Calculated properties

When YSc3Ge4 (Pmm2) is calculated with r2SCAN, the volume is 20.0 A^3/atom.
When KVMoO6 (Cc) is calculated with r2SCAN, the volume is 14.8 A^3/atom.
We ran r2SCAN+rVV10 on KTlGe (P4_2/mmc) and found that its volume is 32.8 A^3/atom.
When Ba2UO2I2F4 (I4/mmm) is calculated with r2SCAN, the volume is 23.4 A^3/atom.
When SrCuSb2 (P4/nmm) is calculated with r2SCAN, the volume is 26.4 A^3/atom.
We ran r2SCAN on Ti2Mo (I4/mmm) and found that its volume is 16.5 A^3/atom.
We ran r2SCAN on Li2ZnGe3 (Pmn2_1) and found that its volume is 16.9 A^3/atom.
We ran PBE on Pt4Ag4Cd (I4/mmm) and found that its volume is 16.9 A^3/atom.
We ran r2SCAN on LiMgPdSb (F-43m) and found that its volume is 17.8 A^3/atom.
In the lab, BaAgP3O9 (P212121) shows a volume of 14.38 Å³/atom (diffraction). We ran r2SCAN+rVV10 on BaAgP3O9 (P-6c2) and found that its volume is 15.3 A^3/atom.
As measured, PbCl2 (Pnma) has a volume of 25.91 Å³/atom (diffraction). When cotunnite (lead(II) chloride) (Pnma) is calculated with r2SCAN+rVV10, the volume is 25.8 A^3/atom.
When HgNiF6 (R-3) is calculated with r2SCAN+U, the volume is 12.6 A^3/atom.
When TaFeSb (P63mc) is calculated with r2SCAN, the volume is 18.2 A^3/atom.
We ran r2SCAN on Ca8Si19O40F12 (P2) and found that its volume is 13.3 A^3/atom.
Measurements on AgGaSe2 (I-42d) find a volume of 24.26 Å³/atom (diffraction). We ran r2SCAN+rVV10 on chalcopyrite AGSe (I-42d) and found that its volume is 24.5 A^3/atom.
We ran r2SCAN+rVV10 on CsNb(AsO4)2 (C2/m) and found that its volume is 17.2 A^3/atom.